Simulation summary

Ti2NdCsO6 (P4/mmm) / r²SCAN / heat of formation -3.26 eV/atom
AuPdLi2 (Fm-3m) / r²SCAN / heat of formation -0.49 eV/atom
CsPO3 (Pnma) / r²SCAN / heat of formation -2.44 eV/atom; vs experimental value: CsPO3 (P21/c): formation enthalpy -1241 kJ/mol (298.15 K, National Bureau of Standards evaluation)
Zn3Cu5S6 (Cm) / r²SCAN / heat of formation -0.54 eV/atom
RbRh2BiSb (I4mm) / GGA-PBE / heat of formation -0.35 eV/atom
InNi4MgTm2 (Pmm2) / GGA-PBEsol / heat of formation -0.43 eV/atom
L12 Ru3Nb / GGA-PBE / heat of formation -0.13 eV/atom
AgBaAs (P-6m2) / r²SCAN / heat of formation -0.92 eV/atom